First-principles data

[PBEsol] Co6Fe4NiPd5 (P-1): density of states within about 0.4 eV of the Fermi level = 1.090 states/eV per atom, spin polarisation near the Fermi level = -61.10 %, largest spin moment on one atom = 2.688 μB
[HSE06] C10H10At2N2Pd (C2/m): calculated band gap = 2.35 eV
[r2SCAN] AsB2KO6 (R-3), fixed KB2SbO6 cell: shear modulus (Hill average) = 41.58 GPa, Young's modulus (Hill average) = 96.82 GPa, elastic constant C11 = 216.5 GPa, elastic constant C12 = 22.75 GPa, elastic constant C13 = 11.17 GPa
[PBEsol] P2ScSm (R-3m), fixed LaScP2 cell: density of states within about 0.2 eV of the Fermi level = 2.384 states/eV per atom, mean Fermi velocity = 0.762 10⁵ m/s, spin polarisation near the Fermi level = 92.04 %, largest spin moment on one atom = 5.223 μB
[PET-OMat-S (machine-learned potential)] Ca2CuGe2 (C2/m), under uniaxial strain of -0.5% in the [100] direction: energy relative to the unstrained cell = 0.134 meV/atom, uniaxial stress, positive in tension = -0.394 GPa
[r2SCAN] CaClCs2I3 (Immm): formation energy = -2.12 eV per atom
[r2SCAN] CuPtSrZn (R3m): density of states within about 0.2 eV of the Fermi level = 0.332 states/eV per atom, mean Fermi velocity = 6.562 10⁵ m/s, shear modulus (Hill average) = 27.62 GPa, Young's modulus (Hill average) = 72.65 GPa, elastic constant C11 = 143.0 GPa, elastic constant C12 = 67.33 GPa
[PBE0@PBE] SiO2 (Fd-3m): calculated smallest direct gap = 7.988 eV [experiment: SiO2 (P42/mnm): optical gap = 8.75 eV (single crystal, 290 K, optical absorption threshold)]
[r2SCAN+D3(BJ)] AgCaClTe (R-3m): mean electron effective mass = 0.30 electron masses
[r2SCAN] Cu5Ni4Sn3 (P3m1), biaxially strained by -0.5% in the (11-20) plane: density of states within about 0.4 eV of the Fermi level = 0.447 states/eV per atom, energy relative to the unstrained cell = 0.490 meV/atom, mean in-plane stress, positive in tension = -1.211 GPa
[PBEsol] CuV5 (P4/mmm): bulk modulus = 192 GPa
[HSE06+D3] CSe2 (carbon diselenide) (P4_2/mnm), P = 2 GPa (remark: doubtful): mean electron effective mass = 0.70 electron masses